Calculated properties

Q: What does DFT-LDA give for SnSi2 in I-4m2 (biaxially strained by +0.8% in the (110) plane) (remark: doubtful: the gap is so narrow that the bands may be crossed or inverted)?
A: The calculated direct band gap is 0.210 eV.

Task: estimate the DFT (PBEsol) result for brannerite-type ZnV2O6 in C2/m (at 2 GPa).
Answer: calculated direct band gap 2.159 eV
Experimentally, ZnV2O6 (C2/m) at ambient pressure has a smallest direct gap of 2.6 eV (powder, diffuse reflectance).

Q: What does revPBE give for ZrO2 in P42/nmc?
A: The calculated direct band gap is 4.168 eV.
Experiment gives ZrO2 (tetragonal, P42/nmc) a smallest direct gap of 5.87 eV (film, nanostructure, 5 nm layers in Al2O3 nanolaminate, Al2O3 absorption subtracted, optical transmission and reflection).

Task: estimate the DFT (PBEsol) result for BaPbTi2O6 in Fm-3m (under 4 GPa pressure).
Answer: calculated direct band gap 1.948 eV